Calculated properties

## WZrS3Se [P3m1]
LDA results
remark: doubtful: it includes the strain energy of another functional's geometry
formation energy: -1.20 eV per atom

## W3MoTeSe7 [Pm], biaxially strained by +1.5% in the (001) plane
GFN1-xTB (tight binding) results
remark: doubtful: it relaxed to a cell whose proportions differ from the given one's by over 8%
energy relative to the unstrained cell: 4.724 meV/atom
mean in-plane stress, positive in tension: 2.438 GPa

## Sr2NBr (strontium nitride bromide) [R-3m], using the Ba2NBr cell parameters
PBEsol results
mean distance to the nearest neighbour: 2.926 Å
mean distance from the Sr site to its 3 nearest neighbours: 2.736 Å

## InAlSe2 [Cm]
PBE0@PBE results
calculated smallest direct gap: 2.478 eV

## BaSrZrTiO6 [Pmm2], +1.5% uniaxial strain along [001]
PBE results
volume: 14.1 Å³ per atom

## Mn2HfTiO6 [R3], biaxially strained by +1% in the (0001) plane
PBE results
magnetic moment: 0.00 μB per atom

## Ta3As5 [Pmmm]
r²SCAN results
longest distance from Ta to its first shell of neighbours: 2.872 Å

## Sn3Ge4Te7 [C2/m], biaxially strained by +3% in the (010) plane
LDA results
calculated band gap: 0.00 eV

## Ti2VCN2 [C2], Imm2-ordered
r²SCAN results
remark: doubtful: it includes the strain energy of another functional's geometry
energy relative to the Immm order: -3.207 meV/atom

## Nb4CoP [P4/mcc]
PBE results
volume: 15.8 Å³ per atom
measured: volume 15.58 Å³/atom (diffraction)

## CdZn4Te5 [I-4m2]
PBE results
density: 5.455 g/cm³
mean distance to the nearest neighbour: 2.700 Å
lattice constant a: 4.431 Å
lattice constant c: 31.38 Å
mean distance from the Te site to its 4 nearest neighbours: 2.716 Å

## H2SeO3 [P1], at a pressure of 2 GPa
PBEsol+D3(BJ) results
calculated smallest direct gap: 3.922 eV

## InAlP2 [P-4m2], biaxially strained by +0.8% in the (001) plane
HSE06@PBE results
calculated smallest direct gap: 2.305 eV
measured: Al0.5In0.5P (alloy, F-43m): smallest direct gap 2.69 eV (film, 5 K)

## V2WTiO8 [Pm]
r²SCAN+rVV10 results
remark: doubtful: it includes the strain energy of another functional's geometry
formation energy: -2.75 eV per atom

## Zn2SnGeO6 [R3]
SevenNet-0 (machine-learned potential) results
remark: without LO-TO splitting
highest zone-center phonon: 680 cm⁻¹

## HfTiN2 [Pmmn]
LDA results
calculated band gap: 0.00 eV

## Al5In3P2N2Sb4 [Cm]
PBE results
volume: 23.8 Å³ per atom

## Ti2GeSi3 [C222]
r²SCAN results
density of states within about 0.4 eV of the Fermi level: 0.334 states/eV per atom

## MoCrS2Se2 [P3m1], +1.2% biaxial strain in the (0001) plane
rev-vdW-DF2 results
strain normal to the (0001) plane: -1.335 %

## Ni (nickel) [Im-3m]
PBE results
volume: 11.0 Å³ per atom
measured: Ni (Fm-3m): volume 10.94 Å³/atom (diffraction)

## HfSn3O8 [P-4m2]
MACE-MPA-0 (machine-learned potential) results
volume: 11.6 Å³ per atom

## HfSiO4 [P-3m1]
r²SCAN results
volume: 22.1 Å³ per atom
measured: HfSiO4 (I41/amd): volume 10.73 Å³/atom (diffraction)

## NiPt [Pm-3m]
SevenNet-0 (machine-learned potential) results
volume: 13.3 Å³ per atom

## NbFe3 [Fm-3m], using the NbW3 cell parameters
PBEsol results
density of states within about 0.2 eV of the Fermi level: 0.928 states/eV per atom
mean Fermi velocity: 3.432 10⁵ m/s
spin polarisation near the Fermi level: -6.14 %
largest spin moment on one atom: 2.750 μB